PBE0 gives substitutional vanadium on the Bi site in Bi2Si3O9 [P6_3/m] (1 out of 4) a calculated widest gap near the Fermi level of 2.549 eV, a calculated gap between filled and empty levels of 0.000 eV, a net spin moment of the cell of 2 μB and a largest spin moment on one atom of 1.912 μB.
SOGGA gives substitutional Se on the S site in chalcopyrite CuBS2 (1 out of 16) a calculated widest gap near the Fermi level of 1.548 eV and a calculated gap between filled and empty levels of 1.548 eV. When CuBS2 (I-42d) is measured, the optical gap is 3.61 eV (at an unstated temperature, by diffuse reflectance, on a powder).